How well do first-principles methods describe Ba2CaWN4 (Fddd)?

Volume
- calculated, r²SCAN: 18.26 Å³/atom
- expt.: 18.27 Å³/atom (293 K, diffraction)